{"compound": "Co2AlPb2", "space_group": "P-3m1", "system": "+1% biaxial strain in the (0001) plane", "method": "EAM (force field)", "volume [Å³/atom]": 21.7}
{"compound": "Au4SrP2", "space_group": "R-3m", "method": "MACE-MPA-0 (machine-learned potential)", "volume [Å³/atom]": 20.4}
{"compound": "MgPb", "space_group": "Pmma", "system": "+3% biaxial strain in the (001) plane", "method": "GGA-PBEsol", "maximum first-shell bond length around magnesium [angstrom]": 3.788, "lattice strain perpendicular to the (001) planes [%]": -3.712}
{"compound": "GaAl2SbAs2", "space_group": "I-4m2", "method": "GGA-PBE", "formation energy from the elements [eV per atom]": -0.30}
{"compound": "ScInS2Se", "space_group": "P2/m", "method": "GGA-PBEsol", "In-site bond length averaged over the 4 nearest neighbours [angstrom]": 2.531}
{"compound": "GeSi7", "space_group": "I-42m", "method": "GFN1-xTB (tight binding)", "speed of sound (shear waves, polycrystal) [km s⁻¹]": 4.236, "Debye temperature (elastic) [K]": 498.5}
{"compound": "ZrTi2VSi4", "space_group": "Pmmm", "system": "at 12 GPa", "method": "DFT-LDA", "density of electronic states g(E) within roughly 0.2 eV on either side of the Fermi level [states/eV per atom]": 0.561}
{"compound": "NaSr2SiI", "space_group": "P4mm", "system": "+1% uniaxial strain along [001]", "method": "GGA-PBEsol", "remark": "without LO-TO splitting", "highest-frequency Γ mode without LO–TO splitting [cm^-1]": 265}
{"compound": "InAlNSb", "space_group": "P3m1", "system": "-1% uniaxial strain along [0001]", "method": "PET-OMat-S (machine-learned potential)", "lowest optical phonon frequency at Γ (imaginary shown as negative) [cm^-1]": 58.72}
{"compound": "TaMo2ReS8", "space_group": "Pmm2", "system": "+2% biaxial strain in the (010) plane, other dimensions held", "method": "DFT-LDA", "hole effective mass (harmonic mean over directions) [m0]": 0.642}
{"compound": "CdZnSeTe", "space_group": "R3m", "method": "r²SCAN", "computed lowest direct bandgap [eV]": 1.175}
{"compound": "Zr2TiNiSi4", "space_group": "Pm", "system": "-1% uniaxial strain along [010]", "method": "r²SCAN", "volume [Å³/atom]": 15.4}
{"compound": "AgAl", "space_group": "P-6m2", "system": "+2% biaxial strain in the (0001) plane, other dimensions held", "method": "SevenNet-0 (machine-learned potential)", "energy relative to the unstrained structure [meV/atom]": 7.149, "average of the two in-plane principal stresses (tension taken as positive) [GPa]": 3.206}
{"compound": "cubic BaZrO3", "method": "GGA-PBEsol", "volume [Å³/atom]": 14.6, "lab value": "volume 14.73 Å³/atom (diffraction)"}
{"compound": "Pd3CoB4", "space_group": "Pm", "method": "GGA-PBEsol", "volume [Å³/atom]": 9.6}
{"compound": "pyrochlore Y2Mn2O7", "method": "SCAN", "magnetic moment [Bohr magnetons per atom]": 0.55, "lab value": "saturation moment per atom 0.4818 μB (powder, 5 K, magnetization versus field)"}
{"compound": "Zn2STe", "space_group": "P3m1", "method": "HSE06@PBE", "computed lowest direct bandgap [eV]": 1.101}
{"compound": "In2Ga2SbBi3", "space_group": "Pm", "method": "MACE-MPA-0 (machine-learned potential)", "volume [Å³/atom]": 29.8}
{"compound": "MgSn2O5", "space_group": "Cmcm", "system": "at 5 GPa", "method": "PET-MAD-S 1.6 (machine-learned potential)", "volume [Å³/atom]": 12.6}
{"compound": "InGaAl2O6", "space_group": "R3", "system": "-1% uniaxial strain along [0001]", "method": "r²SCAN", "energy relative to the unstrained structure [meV/atom]": 0.953, "applied uniaxial stress (σ > 0 for tension) [GPa]": -3.116}
{"compound": "NiGa2S2Se2", "space_group": "C2", "method": "GGA-PBE", "density of electronic states g(E) within roughly 0.2 eV on either side of the Fermi level [states/eV per atom]": 0.361, "spin polarization near EF [%]": -74.56, "highest spin moment of any atom [μB]": 1.132}
{"compound": "Ir2GeSi", "space_group": "P21", "method": "GGA-PBE", "formation energy from the elements [eV per atom]": -0.34}
{"compound": "Zr2CSi", "space_group": "Pmmn", "method": "LAK", "density of electronic states g(E) within roughly 0.2 eV on either side of the Fermi level [states/eV per atom]": 0.218}
{"compound": "NbO2", "space_group": "I41/amd", "system": "-0.5% biaxial strain in the (110) plane", "method": "GGA-PBEsol", "density of electronic states g(E) within roughly 0.2 eV on either side of the Fermi level [states/eV per atom]": 0.242, "energy relative to the unstrained structure [meV/atom]": 0.618, "average of the two in-plane principal stresses (tension taken as positive) [GPa]": -1.391}
{"compound": "cubic diamond (C)", "system": "+1.5% biaxial strain in the (001) plane", "method": "HSE", "computed lowest direct bandgap [eV]": 6.600, "lab value": "unstrained C (diamond, Fd-3m): smallest direct gap 7.02 eV (single crystal, 295 K, reflectance)"}
{"compound": "Cd5HgSe6", "space_group": "Cm", "method": "Stillinger-Weber (force field)", "volume [Å³/atom]": 27.8}
{"compound": "Fe3PtNi8", "space_group": "Pmmm", "method": "MACE-MPA-0 (machine-learned potential)", "formation energy from the elements [eV per atom]": -0.11}
{"compound": "TiTa8AlC6", "space_group": "P-6m2", "system": "+1.2% biaxial strain in the (0001) plane", "method": "GGA-PBEsol", "density of electronic states g(E) within roughly 0.4 eV on either side of the Fermi level [states/eV per atom]": 0.467, "spin polarization near EF [%]": 2.55, "highest spin moment of any atom [μB]": 0.199, "energy relative to the unstrained structure [meV/atom]": 6.002, "average of the two in-plane principal stresses (tension taken as positive) [GPa]": 6.071}
{"compound": "Sc2InGaO6", "space_group": "R3", "method": "GGA-PBE", "computed band gap [eV]": 3.13}
{"compound": "NiZnGa4", "space_group": "C2/m", "method": "DFT-LDA", "density of electronic states g(E) within roughly 0.2 eV on either side of the Fermi level [states/eV per atom]": 0.320}
{"compound": "In2GaAlSe6", "space_group": "R3", "system": "+2.25% uniaxial strain along [0001], other dimensions held", "method": "GGA-PBEsol", "mean nearest-neighbour (NN) spacing [angstrom]": 2.590, "min. Ga–1NN distance [angstrom]": 2.576, "maximum first-shell bond length around gallium [angstrom]": 2.637}
{"compound": "orthorhombic Ta3N5", "system": "-3.6% biaxial strain in the (001) plane", "method": "GGA-PBE", "electron effective mass [m0]": 0.35}